Calculated properties

crystal, space group, system, functional, remark, result, experimental value
cubic Li2MgIr, "P-43m, No. 215", (111) face, r2SCAN meta-GGA, -, surface formation energy 1.03 J/m^2, -
MgAu2, I4/mmm, -, r2SCAN meta-GGA, -, formation energy from the elements -0.47 eV/atom, -
monoclinic Gd2W4O15, "P2_1/c, No. 14", -, r2SCAN+U, -, incompressibility 48 GPa, -
orthorhombic Ag2SiO3, "P2_12_12_1, No. 19", -, r2SCAN meta-GGA, -, average volume per atom 13.4 Å3/atom, volume 13.35 Å³/atom (diffraction)
KSr2BiF8, I4/mmm, -, r2SCAN meta-GGA, -, incompressibility 69 GPa, -
Ca5Ga6O14, Cmc21, -, TASK, -, calculated direct–fundamental bandgap difference (TASK) 0.00 eV, -
tetragonal Hf2GaSb3, "P-4m2, No. 115", -, r2SCAN+rVV10, -, formation energy from the elements -0.54 eV/atom, -
hexagonal ZnTi4N3, "P6_3/mmc, No. 194", oxygen in an interstitial position, r2SCAN meta-GGA, -, V(host + one O atom) − V(host) 7.6 Å³; change in total magnetization of the cell upon insertion of one O atom 0.00 μB, -
La3Cu11, Immm, -, r2SCAN+rVV10, -, elongation of the equilibrium crystal shape 1.07; flatness of the minimum-surface-energy crystal shape 1.002; proportion of the equilibrium particle surface occupied by the dominant facet type 40 %; ⟨γ⟩_Wulff 1.37 J/m^2; ΔE_f (5 nm particle) 0.057 eV/atom; equilibrium crystal shape (ECS) sphericity Ψ 0.96, -
rhombohedral KMgAsO4, "R-3, No. 148", -, TASK, -, calculated E_g 6.12 eV, -
cubic Li2AgSn, "F-43m, No. 216", (111) face, RPBE, -, E_ads of CO (RPBE) -0.34 eV, -
YScSe2, R-3m, -, r2SCAN+rVV10, -, average volume per atom 21.9 Å3/atom, -
orthorhombic LiNdGeO4, "Pbcn, No. 60", -, r2SCAN meta-GGA, -, shear modulus G 69 GPa; elastic modulus 178 GPa, -
orthorhombic Ba2In5P5, "Pnma, No. 62", -, r2SCAN+rVV10, -, average volume per atom 26.4 Å3/atom, "volume 26.16 Å³/atom (293 K, diffraction)"
triclinic Ba4Au7GaF32, "P1, No. 1", -, r2SCAN meta-GGA, -, incompressibility 25 GPa, -
orthorhombic Rb2Hg3Se4, "Ibam, No. 72", -, r2SCAN+rVV10, -, incompressibility 26 GPa, -
SmBi3O6, Ia-3, -, r2SCAN meta-GGA, -, incompressibility 125 GPa, -
trigonal Sc3TcGa2, "P-3m1, No. 164", -, r2SCAN meta-GGA, -, average volume per atom 18.0 Å3/atom, -
trigonal Ag18CuN6Se5O18, "P3, No. 143", -, HSE06 hybrid DFT, -, calculated E_g 0.17 eV, -
hexagonal Ti3GeN2, "P6_3/mmc, No. 194", (10-10) face, DFT (PBEsol), -, electron work function 3.40 eV, -
tetragonal Zr3Si, "P4_2/n, No. 86", (130) face, DFT (PBEsol), -, surface formation energy 2.03 J/m^2, -
monoclinic Ca3CoRhO6, "C2/c, No. 15", (01-1) face, r2SCAN+U, with the H2O split, energy change upon H2O adsorption on a metal or metalloid ion -1.59 eV; adsorption energy difference (CO minus H2O) at a metal or metalloid cation site 1.25 eV, -
triclinic Sr16BeZn7P16, "P1, No. 1", -, HSEsol, -, average volume per atom 24.5 Å3/atom, -
zinc-blende AlSb, -, "(110) face, against: ZnTe", "HSE06, as a correction to r2SCAN+rVV10", -, HSE06-calculated ionization energy (IE) 5.16 eV; HSE06 electron affinity 3.46 eV, "ionisation energy 5.22 eV ((110) face), electron affinity 3.6 eV ((110) face, photoelectric threshold minus the band gap)"